First-principles data

| formula | symmetry | case | method | ionization potential [eV] | observed |
|---|---|---|---|---|---|
| B3P2N | Cmcm | two-dimensional structure, 1L | HSE06 | 4.7 | - |
| hexagonal sodium phosphide | P63/mmc | (0001) slab, slab thickness = 4.4 Å | LDA | 2.3 | - |
| Mg2SnZn3S3Se3 | P31m | (10-10) slab, slab thickness = 6.0 Å | r2SCAN | 5.1 | - |
| GeSi5 | Imm2 | (100) slab, 7.8-Å-thick slab passivated with hydrogen | LDA | 4.8 | - |
| zinc-blende indium phosphide | F-43m | (110) slab, slab thickness = 8.4 Å | PBE | 5.2 | ionisation energy = 5.68 eV (single crystal, (110) face, photoelectric threshold) |
| magnesium tin nitride | R3m | (11-20) slab, slab thickness = 10.1 Å | HSE06 | 5.5 | - |
| rock-salt tin selenide | Fm-3m | (110) slab, slab thickness = 8.4 Å | r2SCAN | 4.7 | SnSe (orthorhombic (GeS-type, Pnma)): ionisation energy = 4.92 eV ((100) face, XPS secondary cut-off) |
| Bi4Sb2STe8 | C2/m | two-dimensional structure, 2-layer | rVV10 | 5.2 | - |
| ordered ZnS0.5Se0.5 | R3m | (11-20) slab, slab thickness = 7.9 Å | HSE06@PBE | 6.6 | - |
| ordered Ge0.5Si0.5O2 | C2221 | (110) slab, slab thickness = 15.2 Å | HSE06@PBE | 9.6 | - |
| diamond-cubic germanium | Fd-3m | (111) slab, 13.1-Å-thick slab passivated with hydrogen | PBEsol | 4.4 | - |
| Ga2AlPAs2 | Cm | (010) slab, slab thickness = 4.0 Å | r2SCAN | 5.7 | - |